First-principles data

Formula & Symmetry & System & Method & Remark & Result & experimental value \\
\hline
Ca3PbS4 & P21/m & - & DFT (r2SCAN) & - & volume per atom 24.1 A^3/atom & - \\
Sn2TeI2 & R-3m & - & HSE06+D3 & - & formation energy -0.42 eV/atom & - \\
Cs2Pd9Pt4Rh2Te30 & Cm & - & r2SCAN+rVV10 & - & volume per atom 26.5 A^3/atom & - \\
Li2TaGa & F-43m & - & DFT (r2SCAN) & - & volume per atom 15.1 A^3/atom & - \\
Ta4BeSi3As4 & P-42m & (0 0 1) facet & DFT (r2SCAN) & - & vacuum work function 5.16 eV & - \\
ReTcO & P63mc & - & DFT (r2SCAN) & - & formation energy -0.58 eV/atom & - \\
Ti4Nb4Pt9 & I4mm & - & DFT-PBEsol & - & shear modulus 105 GPa; Young's modulus 275 GPa & - \\
AuPS & Pnma & - & DFT (r2SCAN) & - & average surface energy of the equilibrium crystal shape 0.18 J m-2; largest {hkl} Wulff area fraction 67 %; equilibrium morphology flatness 3.88; elongation of the Wulff shape 2.31; sphericity (Wulff construction) 0.57; 5 nm particle formation energy -0.142 eV/atom & - \\
LiAgB2S4 & I-4 & - & hybrid DFT (HSE06) & - & calculated energy gap 3.03 eV & - \\
cubic perovskite SrNbO3 & Pm-3m & - & DFT (r2SCAN) & - & calculated density 5.76 g/cm^3; energy above the lowest-energy combination of other phases 4 meV atom⁻¹; cohesive energy 6.44 eV/atom; electronic DOS g(E_F) 0.24 per eV per atom & - \\
ErCo3B2 & P6/mmm & - & DFT (r2SCAN) & 4f moments left out & maximum local magnetic moment 0.59 Bohr magnetons; magnetisation μ_0M 0.05 T; absolute DOS spin polarization at E_F 5 %; ferromagnetic stabilization energy relative to the lowest competing magnetic order -9 meV per magnetic atom & saturation moment per atom = 1.483 μB (magnetization at 4.2 K up to 7 T) \\
Ba24AuIn16P31 & P1 & - & HSEsol & - & calculated energy gap 0.81 eV & - \\
Li2ZnSe2 & P42/nmc & (2 0 1) facet & r2SCAN+rVV10 & - & γ_surf 0.36 J m-2 & - \\
CsCaGaTe3 & Cmcm & (0 1 0) facet & HSE06, as a correction to r2SCAN+rVV10 & about 1.6 eV more on a face of like energy & HSE06 ionization potential 2.95 eV; E_vac − E_CBM (HSE06, most stable face) 1.54 eV & - \\
LiMg2AlS4 & Pmn21 & - & DFT (r2SCAN) & - & shear modulus 22 GPa; Young's modulus 58 GPa & - \\
Ti3Re23Si3 & R3m & - & DFT (r2SCAN) & - & bulk modulus 328 GPa & - \\